DFT results

According to SevenNet-0 (machine-learned potential), LaLu$_{5}$Nb$_{2}$O$_{14}$ in C2/m, #12 has a mean atomic volume of 13 Å³ per atom.
At the HSE level, an alpha-Fe$_{2}$O$_{3}$(11-20) slab (9.4 Å film) shows an E$_{vac}$ − E$_{VBM}$ of 6.0 eV. When Fe2O3 (hematite (alpha, corundum type), R-3c) is measured, the ionisation energy is 6.6 eV (film, photoelectron spectroscopy).
According to TM, Se substituting for Te (site 1 of 3) in a sheet of Ta2Te3 (1 in 18) has a DOS within ~0.4 eV of E$_{F}$ of 0.361 states/eV per atom.
At the optB88-vdW level, an isolated sheet of NaH$_{3}$O$_{2}$ in Pbca, #61 (2 layers) shows an E$_{vac}$ − E$_{VBM}$ of 5.9 eV.